With r²SCAN, we obtain for a slab model of the (010) surface of TlF (~9 Å thick, outermost Tl replaced by Cs) an electron affinity of 0.6 eV. With SCAN+rVV10, we obtain for the (001) facet of WSTe (F-43m, No. 216) (film 15.2 angstroms in thickness) (remark: doubtful: it includes the strain energy of another functional's geometry) a surface energy of 0.6 J/m². With PET-OMat-S (machine-learned potential), we obtain for the (100) facet of SrHg2In2 (I4/mmm, No. 139) (film 4.6 angstroms in thickness) a surface energy of 0.5 J/m². Calculations on Li2CdSiSe3Te (Cm, No. 8) with GGA-PBEsol yield a lattice constant a of 8.323 Å, a lattice constant b of 8.154 Å, a lattice constant c of 7.108 Å, a density of 4.329 g/cm³, a mean distance to the nearest neighbour of 2.416 Å and a mean distance from Se to its 4 nearest neighbours of 2.496 Å. With optB88-vdW, we obtain for In4SnTe5 (I4/mmm, No. 139) (remark: doubtful: it includes the strain energy of another functional's geometry) an energy of formation of -0.3 eV per atom. With HSE06+D3(BJ), we obtain for In2Sb2Te5S (Cm, No. 8) a volume of 29 Å³ per atom. With GGA-PBEsol, we obtain for an Au-on-Ag substitution (AuAg) in 3R-AgGaO2 (1/7 substitution) a theoretical widest gap near the Fermi level of 0.601 eV and a theoretical gap between filled and empty levels of 0.601 eV. As measured, undoped AgGaO2 (3-layer polytype, R-3m) has a band gap of 2.5 eV (powder, diffuse reflectance). Calculations on the (11-20) facet of Na2AgAuTe2 (P-6m2, No. 187) (film 9.3 angstroms in thickness) with r²SCAN yield a mean distance to the nearest neighbour of 2.764 Å, a distance between the film's outermost nuclei of 8.170 Å and a shortest distance between two atoms of 2.589 Å. Calculations on TaW3S4Se4 (Pmm2, No. 25) with MS0 yield a density of states within about 0.4 eV of the Fermi level of 0.278 states/eV per atom. With DFT-LDA, we obtain for the (110) facet of Ag2Sn3Se8 (C2/m, No. 12) (film 13.0 angstroms in thickness) (remark: doubtful: it includes the strain energy of another functional's geometry) a surface energy of 0.3 J/m². With r²SCAN, we obtain for Ti3Mo2Si3 (Amm2, No. 38) a density of states within about 0.4 eV of the Fermi level of 0.693 states/eV per atom. With r2SCAN+D3(BJ)-ATM, we obtain for a neutral native F interstitial (F_i) in Na2ScAgF6 (R3, No. 146) (30-atom supercell) a net spin moment of the cell of 1 μB and a largest spin moment on one atom of 0.373 μB. Calculations on a Ta-on-Ag substitution (TaAg) (site 2 of 2) in Ag3AsS4 (Pmn2_1, No. 31) (1/12 substitution) with HISS yield a theoretical gap between filled and empty levels of 0.919 eV. With HSE, we obtain for the (010) facet of GaAl2PSb2 (Cm, No. 8) (film 4.2 angstroms in thickness) an electron affinity of 3.5 eV. Calculations on a neutral vacancy on the Te sublattice (VTe) (site 1 of 3) in Ge4SeTe3 (Cm, No. 8) (32-atom supercell) with GW (G₀W₀@r2SCAN) yield a theoretical widest gap near the Fermi level of 0.363 eV and a theoretical gap between filled and empty levels of 0.363 eV. Calculations on Hf2CSb (P6_3/mmc, No. 194) with r2SCAN+SOC yield a density of states within about 0.2 eV of the Fermi level of 0.446 states/eV per atom.